Simulation summary

GGA-PBE predicts that VZr$_{2}$CN$_{2}$ (space group P-3m1) (in the Ti$_{2}$VCN$_{2}$ lattice) (remark: doubtful) has a nearest-neighbor distance averaged over all atoms of 2.093 Å and a mean distance between the zirconium site and the 6 closest atoms of 2.170 Å.
rev-vdW-DF2 predicts that Sn$_{2}$SbS$_{2}$I$_{3}$ (space group Cmcm) (+3% isotropic strain within the (010) plane) has a unit-cell parameter a of 4.408 Å, a cell parameter along the b axis of 13.74 Å, a c lattice constant of 16.51 Å, a mass density of 5.339 g cm⁻³, a nearest-neighbor distance averaged over all atoms of 2.919 Å and a minimum distance from S to its nearest neighbors of 2.629 Å. Measurements on Sn2SbS2I3 (Cmcm) find a = 4.275 Å (single crystal, single-crystal X-ray diffraction, on the paper's own axes). Measurements on unstrained Sn2SbS2I3 (orthorhombic, Cmcm) find a density of 5.44 g/cm³ (X-ray density).
PET-MAD-S 1.6 (machine-learned potential) predicts that potassium diiodoargentate (space group P-3m1) has an incompressibility of 22 GPa.
LDA gives Al$_{5}$GaP$_{6}$ (space group Cm) (+2% isotropic strain within the (100) plane) an effective mass of electrons of 0.35 m₀.
GGA-PBEsol gives TiTaNb2Co4 (space group Amm2) (-1.6% uniaxial strain along [001]) a cell volume per atom of 13 A^3/atom.
RPBE predicts that ordered Sc$_{0.5}$In$_{0.25}$Al$_{0.25}$N (space group Cm) (pressurized to 5 GPa) has an effective mass of electrons of 0.53 m₀.
rVV10 gives ordered Sn$_{0.25}$Si$_{0.25}$Ge$_{0.5}$ (space group P-4m2) a formation enthalpy of 0.1 eV per atom.
PBE+SOC predicts that rubidium auride (space group Pm-3m) has an effective mass of electrons of 0.26 m₀.
PET-OMat-S (machine-learned potential) gives Ga$_{2}$InAs$_{2}$Sb (space group P3m1) an incompressibility of 46 GPa.
r²SCAN gives SnPt$_{2}$Li (space group Fm-3m) a mass density of 13.70 g cm⁻³, a nearest-neighbor distance averaged over all atoms of 2.728 Å, a unit-cell parameter a of 6.301 Å and a mean distance between the platinum site and the 8 closest atoms of 2.728 Å.
GGA-PBE gives a 2D sheet of lead(II) oxide (biaxially strained in plane by +0.5%) an ionization potential of 4.6 eV.
GGA-PBEsol predicts that GeSi7 (space group R3) (+3.38% shear strain between [1-100] and [0001]) has a mean density of states in a window of roughly ±0.2 eV centred on E$_{F}$ of 0.131 states/eV per atom, a strain energy of 3.996 meV/atom and a shear stress component of 2.029 GPa.